Simulation summary

1. LaOBiS2 in P4/nmm, +1.5% uniaxial strain along [110]: r2SCAN+rVV10 volume 22.9 Å³ per atom
2. Ba4AlFeNb2O12 in Amm2, +4.5% uniaxial strain along [010]: CHGNet 0.3.0 (machine-learned potential) volume 13.9 Å³ per atom
3. ordered ScIn0.5Ga0.5S3 in Cm, -2% biaxial strain in the (001) plane: PET-OMat-S (machine-learned potential) volume 21.9 Å³ per atom
4. CdSn4S5 in I4/mmm, +0.75% biaxial strain in the (001) plane: MACE-MPA-0 (machine-learned potential) volume 26.1 Å³ per atom
5. SnSiN2O in Cc: DFT-PBEsol volume 14.9 Å³ per atom
6. hcp Ti, at 8 GPa: DFT-PBE volume 16.3 Å³ per atom [observed: Ti (P63/mmc) at ambient pressure: volume 17.66 Å³/atom (diffraction)]
7. Ti4AlSi3 in Pm, -1.6% biaxial strain in the (010) plane: DFT (r2SCAN) volume 15.0 Å³ per atom
8. ordered SnS0.25Se0.75 in Pmmm: DFT-PBEsol volume 25.7 Å³ per atom
9. SnO2 in P6222: DFT-PBEsol volume 22.7 Å³ per atom [observed: SnO2 (P42/mnm): volume 11.92 Å³/atom (diffraction)]
10. WTiV2Si4 in Pmm2, -2.25% biaxial strain in the (100) plane: DFT-PBEsol volume 13.4 Å³ per atom
11. SiO2 in Pna21, +3% biaxial strain in the (001) plane: Vashishta (force field) volume 14.8 Å³ per atom [observed: unstrained SiO2 (P3221): volume 12.55 Å³/atom (diffraction)]
12. ordered Ta0.5Nb0.5Ru in P4/mmm, -1.6% biaxial strain in the (001) plane: DFT-PBEsol volume 15.4 Å³ per atom